First-principles data

monoclinic SiSr₂Zn₂ (C2/m, #12)
functional: DFT (r2SCAN)
interband ε2 (0.5 eV): 40
interband ε2 (0.75 eV): 22
interband ε2 (1 eV): 17
interband ε2 (1.25 eV): 19
interband ε2 (1.5 eV): 18
interband ε2 (2 eV): 14

rhombohedral CsGdPo₂ (R-3m, #166)
functional: hybrid DFT (HSE06)
calculated band gap: 1.65 eV

rhombohedral As₂Se₂Te (R3m, #160)
functional: r2SCAN+rVV10
electron effective mass: 0.15 electron masses

trigonal Al₂MnRh₃ (P-3m1, #164)
functional: DFT (r2SCAN)
colour CIELAB (L*): 75
colour CIELAB (a*): -1
colour CIELAB (b*): 3
colour CIELAB (C*): 3

tetragonal Au₂TaV₂ (I4/mmm, #139)
functional: DFT (r2SCAN)
remark: With all its spins parallel, the crystal lies 131 meV per spin above this order in r2SCAN, which is far less than in the model. So its spins don't follow the model, and none of these values can be relied on
Neel temperature: 816 K
mean field temperature: 1570 K
Curie Weiss temperature: -1590 K
magnon bandwidth: 531 meV
fastest magnon speed: 140 km/s

orthorhombic B₄PuW (Pbam, #55)
functional: DFT (r2SCAN)
states at the Fermi level: 0.39 per eV per atom

tetragonal Cu₂GeSe₄Zn (I-4, #82)
functional: DFT (r2SCAN)
bulk over shear modulus: 2.21
longitudinal sound speed: 4.43 km/s
transverse sound speed: 2.35 km/s
mean sound speed: 2.63 km/s
Debye temperature: 280 K
minimum lattice thermal conductivity: 0.65 W/(m K)
expt.: Cu2GeSe4Zn (I-42m): Debye temperature 260 K (polycrystal, from elastic constants, from ultrasonic pulse-echo speeds of sound)

monoclinic Ag₂K₂PaSe₄ (C2/m, #12)
functional: r2SCAN+rVV10
electrons per atom (filled shells, K 3p): 6.0
band centre from the valence band top (filled shells, K 3p): -14.74 eV
electrons per atom (filled shells, Ag 4d): 9.8
band centre from the valence band top (filled shells, Ag 4d): -4.65 eV
electrons per atom (filled shells, Pa 6d): 2.5
electrons per atom (filled shells, Pa 5f): 1.9

triclinic RaPuO₄(OH)·H₂O (P-1, #2)
functional: DFT (r2SCAN)
energy above hull: 2 meV/atom
cohesive energy: 4.66 eV/atom
density: 6.35 g/cm³
formation energy with spin-orbit coupling: -2.090 eV/atom

tetragonal Ru₄TaTi₅ (P4/mmm, #123)
functional: DFT (r2SCAN)
shear modulus: 104 GPa
Young's modulus: 268 GPa
Poisson ratio: 0.29
density: 9.13 g/cm³
hydrostatic bulk modulus: 209 GPa
universal anisotropy index: 0.23

P4O6 (P21/m)
functional: r2SCAN+rVV10
remark: elastically unstable
density: 2.46 g/cm³
expt.: density 2.135 g/cm³ (294 K, dilatometry)

rhombohedral Ge₂La₂Te (R-3m, #166)
functional: r2SCAN+rVV10
interband ε2 (3 eV): 9.8
interband ε2 (5 eV): 9.6

CsPaBr6 (R-3m)
functional: r2SCAN+rVV10 shifted to the HSE06 gap
onset of direct absorption at 1 per μm: 3.60 eV
calculated onset above band gap: 0.25 eV
onset of direct absorption at 10 per μm: 3.65 eV
direct absorption at 589 nm: 0.00 per μm
efficiency of an ideal solar cell 0.5 μm thick by direct absorption: 0.9 %

orthorhombic Co₂CuHf₃ (Cmmm, #65)
functional: DFT (r2SCAN)
absorption of a small sphere in water (400 to 700 nm): 14 μm²/μm³
absorption of a small sphere in water (700 to 1350 nm): 7.3 μm²/μm³

monoclinic BiHf₂Rh₂Sb (Pm, #6), recoil-free γ-ray resonance absorption by antimony-121
functional: DFT (r2SCAN)
mean isomer shift against InSb: 2.72 mm/s

tetragonal AsInO₄ (I4₁/amd, #141)
functional: DFT (r2SCAN)
volume: 12.1 Å³ per atom

C11H16ClN5O2 (Cc)
functional: r2SCAN+rVV10
mean Bader basin volume (C): 6.8 Å³
mean Bader basin volume (H): 6.2 Å³
mean Bader basin volume (O): 13.8 Å³
mean Bader basin volume (N): 13.8 Å³
mean Bader basin volume (Cl): 29.2 Å³

monoclinic C₁₄H₁₁CsO₄ (C2/c, #15)
functional: r2SCAN+rVV10
mean Bader basin volume (Cs): 35.5 Å³
mean Bader basin volume (H): 5.9 Å³
mean Bader basin volume (C): 10.5 Å³
mean Bader basin volume (O): 17.3 Å³

orthorhombic Ir₂Sb₂TaY (Pmn2₁, #31)
functional: DFT (r2SCAN)
distance to the next valence band: 0.16 eV

BiTaO4 (I41/a)
functional: DFT (r2SCAN)
mean Bader basin volume (Bi): 16.1 Å³
mean Bader basin volume (Ta): 10.2 Å³
mean Bader basin volume (O): 13.5 Å³

orthorhombic Au₅Pd₆Pt (Cmmm, #65)
functional: DFT (r2SCAN)
states at the Fermi level per eV per atom of its element (Pd 4d): 1.07
states at the Fermi level per eV per atom of its element (Pt 5d): 1.66
states at the Fermi level per eV per atom of its element (Au 5d): 0.21

La6RhPd3 (P21/c)
functional: DFT (r2SCAN)
resistivity times mean free path along worst axis: 43.6 ×10⁻¹⁶ Ω m²

monoclinic C₁₁H₁₅Cl₆NO₃ (P2₁, #4)
functional: r2SCAN+rVV10
energy above hull: 224 meV/atom
cohesive energy: 4.29 eV/atom
density: 1.71 g/cm³

Ti2Pd2GaAl (P-6m2)
functional: DFT (r2SCAN)
log moment slope with log volume: 2.81
hydrostatic bulk modulus: 143 GPa

trigonal CuScTe₂ (P3m1, #156)
functional: r2SCAN+rVV10 shifted to the HSE06 gap
refractive index at long wavelengths: 3.46
electronic permittivity: 12.0
refractive index at 589 nm: 4.26
birefringence at long wavelengths: 0.035
birefringence at 589 nm: 0.012
onset of direct absorption at 1 per μm: 1.48 eV

trigonal Ba₃Pt₂ (P-3m1, #164)
functional: DFT (r2SCAN)
resistivity times mean free path along worst axis: 26.6 ×10⁻¹⁶ Ω m²

orthorhombic CuGdRbS₃ (Cmcm, #63)
functional: r2SCAN+rVV10
formation energy: -1.47 eV per atom

Sr12Bi4PN3 (Im-3m)
functional: r2SCAN+rVV10
bulk over shear modulus: 1.24
longitudinal sound speed: 4.14 km/s
transverse sound speed: 2.58 km/s
mean sound speed: 2.84 km/s
Debye temperature: 271 K
minimum lattice thermal conductivity: 0.53 W/(m K)

rhombohedral CdCl₆Mn (R-3m, #166)
functional: r2SCAN+U+rVV10
electron effective mass: 6.90 electron masses

Ti3Mn3GeSi2 (P-62m)
functional: DFT (r2SCAN)
interband ε2 (3 eV): 15
interband ε2 (5 eV): 8.7

NiPdTe2 (P-1)
functional: DFT (r2SCAN)
resistivity times mean free path along worst axis: 31.0 ×10⁻¹⁶ Ω m²

orthorhombic Ba₂CaO₆Pd₃ (Fmmm, #69)
functional: DFT (r2SCAN)
elastic constant (C44): 10.1 GPa
elastic constant (C55): 27.1 GPa
elastic constant (C66): 17.6 GPa